{"formula": "LaZn₅", "sg": "#191", "observed": "volume = 18.36 Å³/atom (296 K, diffraction)", "xc": "GGA-PBEsol", "volume per atom [Å^3/atom]": 17.4}